B₇N₆P in I-4m2, +0.75% (001) biaxial strain
functional: GFN1-xTB (tight binding)
calculated minimum direct band gap: 3.769 eV

PbF2 in Fm-3m, at 2.5 GPa
functional: PBE+D3(BJ)
remark: without LO-TO splitting
highest optical phonon frequency at Γ: 261 cm⁻¹
measured: PbF2 (Fm-3m) at ambient pressure: highest zone-centre phonon = 257 cm⁻¹ (300 K, Raman scattering)